First-principles data

compound	space group	method	remark	enthalpy of formation [eV atom⁻¹]	measured
Na6OTe2	P-3m1	SCAN+rVV10	-	-1.17	-
Al2GeS	I-42d	PBEsol	-	-0.40	-
Hg2Ge2P3As	C2	PBEsol+D3(BJ)	doubtful: it includes the strain energy of another functional's geometry	0.05	-
Hg4SSe2Te	Cmmm	HSE06	-	-0.05	-
Sc2ZrIn	P4/mmm	LDA	-	-0.30	-
L10 PdCu	P4/mmm	LDA	-	-0.11	PdCu (Pm-3m): formation enthalpy -25.3 kJ/mol
Ta3Nb2CN4	P-6m2	r2SCAN	-	-1.14	-
Y3TaN4	Cmmm	optB88-vdW	-	-1.81	-
Cd3ZnS3Te	P3m1	LDA	doubtful: it includes the strain energy of another functional's geometry	-0.55	-
BaSrH3Cl	C2/m	PBEsol	-	-1.12	-
PdAu2InSb	P3m1	MS-PBEl	-	-0.19	-
Na2Pb2Se3	C2/m	BLYP	-	-0.92	-
CaPtH2	R-3m	r2SCAN	-	-0.65	-
TiV2TaC4	R3m	r2SCAN	-	-0.73	-
Au3TaSeTe3	R3m	r2SCAN	-	-0.28	-
MnCu4In	F-43m	PET-OMat-S (machine-learned potential)	-	0.05	-